DFT results

Ti2C [R-3m] was studied in DFT-LDA, where its formation energy equals -0.72 eV per atom.
Sr2Pb [Fm-3m] was studied in DFT-LDA, where its min. optical phonon freq. at Γ (imag. as negative) equals 92.26 1/cm.
Within HSE06 hybrid DFT, BaCaIr2Ge6 [Amm2] (at 3 GPa) is found to have a volume of 19.7 Å³ per atom.
BiInRb2Br5Cl [P1] was studied in GW (G₀W₀@PBE), where its calculated E_gap equals 3.05 eV.
Within rVV10, Bi2GeSb2Te7 [P-3m1] (remark: without LO-TO splitting) is found to have a highest-frequency Γ mode without LO–TO splitting of 155 1/cm.
Within r2SCAN meta-GGA, Ni2Cu2Ge [P-3m1] is found to have an average DOS within approximately ±0.2 eV of the Fermi level of 0.536 states/eV per atom, a direction-averaged Drude plasma frequency of 6.166 eV, an intraband plasma frequency ω_p (E ∥ ab) of 6.366 eV, a c-axis Drude plasma frequency of 5.746 eV, a bulk resistivity × MFP, directional mean of 7.905 10⁻¹⁶ Ω m² and an ab-plane ρ × λ of 7.538 10⁻¹⁶ Ω m².
Ta6Zr3B2C [C2/m] was studied in DFT (PBEsol), where its mass density equals 11.78 g cm⁻³, its mean nearest-neighbour distance equals 2.222 Å, its unit-cell edge length a equals 7.862 Å, its lattice parameter b equals 8.739 Å, its unit-cell edge length c equals 5.735 Å and its conventional unit-cell parameter β equals 94.79 °.
Within HISS, YFe2Zn [R3m] (remark: doubtful: it relaxed to a cell whose proportions differ from the given one's by over 8%) is found to have a calculated E_gap of 0.00 eV.
Within HSE06 hybrid DFT, Co4Hf3V [Im-3m] is found to have a volume of 15.5 Å³ per atom.
Within vdW-DF2, L10 FeNi ((110) in-plane biaxial strain of +1.5%, no out-of-plane cell relaxation) (remark: without LO-TO splitting) is found to have a highest-frequency Γ mode without LO–TO splitting of 238 1/cm.
Within r2SCAN meta-GGA, HgCs2SiSe4 [I-4] is found to have a volume of 34.0 Å³ per atom.
Within WC, YLiSSe [R3m] is found to have a formation energy of -1.84 eV per atom.
TlGeSbBr6 [P312] was studied in PET-OMat-S (machine-learned potential), where its bulk modulus B equals 13 GPa.
Within PBE0, SnCaAg2Cl6 [R3] is found to have a min. optical phonon freq. at Γ (imag. as negative) of 29.98 1/cm.
Rh2BaGeAs [I4mm] ((001) in-plane biaxial strain of +3%, no out-of-plane cell relaxation) was studied in r2SCAN meta-GGA, where its average DOS within approximately ±0.2 eV of the Fermi level equals 0.548 states/eV per atom, its strain energy per atom equals 24.41 meV/atom and its ⟨σ_∥⟩ (tension positive) equals 5.383 GPa.
Within SevenNet-0 (machine-learned potential), PbZnAg2Se4 [I-4] (keeping the Ag2ZnPbS4 lattice) (remark: without LO-TO splitting) is found to have a highest-frequency Γ mode without LO–TO splitting of 230 1/cm.
Within PET-MAD-S 1.6 (machine-learned potential), Ga3InP2Sb2 [P-4m2] is found to have a min. optical phonon freq. at Γ (imag. as negative) of 57.47 1/cm.
CuCa2O3 [Immm] (-3% strain applied along the [100] axis) was studied in HSEsol (remark: without LO-TO splitting), where its highest-frequency Γ mode without LO–TO splitting equals 664 1/cm. As measured, unstrained CuCa2O3 (Immm) has a highest zone-centre phonon of 670 cm⁻¹ (powder, FTIR transmission).
Within r²SCAN+D3(BJ), ZrTiS6 [Pm] (+5.4% shear strain between [010] and [001]) is found to have a min. optical phonon freq. at Γ (imag. as negative) of 67.80 1/cm.
Y2O3 [P63/mmc] was studied in r2SCAN meta-GGA, where its calculated minimum direct band gap equals 3.934 eV. In experiments on Y2O3 (bixbyite, Ia-3), the band gap is 5.5 eV.
Within r2SCAN meta-GGA, Fe2Sr3O5 [Immm] (under an applied pressure of 2 GPa) (remark: without LO-TO splitting) is found to have a highest-frequency Γ mode without LO–TO splitting of 536 1/cm.
Within HSE06 hybrid DFT, BaInAl3 [F222] is found to have a highest Γ-point phonon frequency of the simulation cell of 350.3 1/cm.
Within DFT (PBEsol), PtAg5 [P-6m2] (remark: without LO-TO splitting) is found to have a highest-frequency Γ mode without LO–TO splitting of 183 1/cm.
Al6TiLu [P-6m2] was studied in r2SCAN meta-GGA, where its average DOS within approximately ±0.2 eV of the Fermi level equals 0.477 states/eV per atom.
ordered Sn0.6Ge0.4S2 [P-3m1] was studied in vdW-DF3-opt1, where its calculated E_gap equals 0.44 eV.
Within GFN1-xTB (tight binding), AgCu3Br4 [P-43m] is found to have a longitudinal wave velocity of the polycrystalline aggregate of 3.481 km s⁻¹, a transverse wave speed c_T in a polycrystalline solid of 1.356 km s⁻¹ and a Θ_D (elastic) of 154.3 K.
Within r2SCAN meta-GGA, Li2TeBr4I2 [I4/m] is found to have a hole eff. mass (directional harmonic avg.) of 0.119 m_0.
BiAgTl2Cl6 [Fm-3m] was studied in DFT (PBEsol), where its formation energy equals -0.86 eV per atom.
Within DFT (PBEsol), Mg2SiO4 [P-3m1] (+2% biaxial strain in the (0001) plane) is found to have a min. optical phonon freq. at Γ (imag. as negative) of 152.4 1/cm, a direction-averaged optical dielectric constant of 2.885, a mean long-wavelength refractive index of 1.698 and a birefringence (n_e − n_o) of 0.018. When unstrained Mg2SiO4 (forsterite) is measured, the refractive index is 1.67 (at 589 nm, single value for birefringent crystal). When unstrained Mg2SiO4 (forsterite, Pnma) is measured, the size of the birefringence is 0.035 (at 589 nm, gamma minus alpha).
PdPtNb2 [P4/mmm] was studied in DFT (PBEsol), where its resistivity ρ at 300 K equals 10.4 μΩ·cm.
Within optB86b-vdW, RuB2 [Pmmn] (-0.5% biaxial strain in the (010) plane) is found to have a volume of 8.9 Å³ per atom. In experiments on unstrained RuB2 (Pmmn), the volume is 8.97 Å³/atom (diffraction).
Within PBEsol+DMFT, AgMnSc2C [P4/mmm] (+1% strain applied along the [001] axis) is found to have a maximum dynamically screened moment of a d shell in the paramagnetic state of 2.661 μB and a largest instantaneous d-shell magnetic moment of 3.043 μB.